DFT (PBEsol) run on Al3PAs2 (I-4m2) finished: volume per atom = 22.1 Å³/atom
PET-MAD-S 1.6 (machine-learned potential) run on antiperovskite K₃IO finished: volume per atom = 29.6 Å³/atom [expt.: volume 29.49 Å³/atom (diffraction)]
DFT (PBE) run on trigonal TaVC (P3m1) finished: volume per atom = 12.5 Å³/atom
GFN1-xTB (tight binding) run on cubic BeTe (F4̄3m), biaxially strained by +0.8% in the (001) plane finished: volume per atom = 21.6 Å³/atom
GFN1-xTB (tight binding) run on orthorhombic Si₂GeSn (Fmm2), [010] axis strained uniaxially by -1% finished: volume per atom = 25.9 Å³/atom
DFT (PBE) run on InGaAlP3 (Imm2) finished: volume per atom = 22.6 Å³/atom
PET-OMAD-S (machine-learned potential) run on chalcopyrite CuTlTe₂ finished: volume per atom = 30.8 Å³/atom
DFT (r2SCAN) run on wurtzite SiGe (P6₃mc) finished: volume per atom = 21.3 Å³/atom
r²SCAN+D3(BJ)-ATM run on cubic Ag₂Sn (Fm3̄m) finished: volume per atom = 22.3 Å³/atom
MACE-MPA-0 (machine-learned potential) run on cubic TaNbMo₂ (Fm3̄m) finished: volume per atom = 16.9 Å³/atom
DFT (PBEsol) run on Hf2TaC2N (P-3m1) finished: volume per atom = 11.5 Å³/atom
DFT (LDA) run on MoVC2 (P-3m1) finished: volume per atom = 9.5 Å³/atom
PET-OMAD-S (machine-learned potential) run on matlockite-type SrFCl finished: volume per atom = 19.2 Å³/atom [expt.: volume 19.74 Å³/atom (diffraction)]
DFT (PBEsol) run on rhombohedral Ni3Se2 (R32) finished: volume per atom = 14.5 Å³/atom [expt.: volume 15.21 Å³/atom (diffraction)]
DFT (r2SCAN) run on hexagonal Ni₃Cu₃Sn₂ (P6̄m2) finished: volume per atom = 13.2 Å³/atom
DFT (PBE) run on zircon-type ZrSiO₄, at p = 10 GPa finished: volume per atom = 10.7 Å³/atom [expt.: ZrSiO4 (I41/amd) at ambient pressure: volume 10.93 Å³/atom (diffraction)]
DFT (PBEsol) run on rock salt ScAs, biaxially strained by +2% in the (001) plane finished: volume per atom = 20.5 Å³/atom [expt.: unstrained ScAs (Fm-3m): volume 20.39 Å³/atom (diffraction)]
EAM (force field) run on B11 TiAg (P4/nmm), +1.5% biaxial strain in the (001) plane finished: volume per atom = 17.8 Å³/atom [expt.: unstrained TiAg (P4/mmm): volume 17.17 Å³/atom (diffraction)]
LAK run on hcp Re (P6₃/mmc) finished: volume per atom = 15.0 Å³/atom [expt.: volume 14.71 Å³/atom (diffraction)]
PBE+D3(BJ) run on rhombohedral LaAlO₃ (R3̄c), biaxially strained by +0.5% in the (0001) plane finished: volume per atom = 11.0 Å³/atom [expt.: unstrained LaAlO3 (R-3c): volume 11.05 Å³/atom (diffraction)]
PET-OMat-S+D3(BJ) (machine-learned potential) run on tetragonal NiSi₃P₄ (I4̄2m), biaxially strained by -3% in the (001) plane finished: volume per atom = 16.6 Å³/atom [expt.: unstrained NiSi3P4 (I-42m): volume 17.22 Å³/atom (diffraction)]
PW91 run on tetragonal LaIrSi₃ (I4mm) finished: volume per atom = 18.5 Å³/atom [expt.: volume 17.99 Å³/atom (diffraction)]
DFT (PBEsol) run on rock salt PbSe, biaxially strained by +2.25% in the (001) plane finished: volume per atom = 29.6 Å³/atom [expt.: unstrained PbSe (Fm-3m): volume 28.45 Å³/atom (120 K, diffraction)]
DFT (PBEsol) run on cubic La₃YS₄ (Pm3̄m) finished: volume per atom = 23.5 Å³/atom